Simulation summary

## 3C-SiC in F4̄3m, +1% (111) biaxial strain
LDA results
volume: 10.3 Å³/atom
measured: unstrained SiC (F-43m): volume 10.35 Å³/atom (diffraction)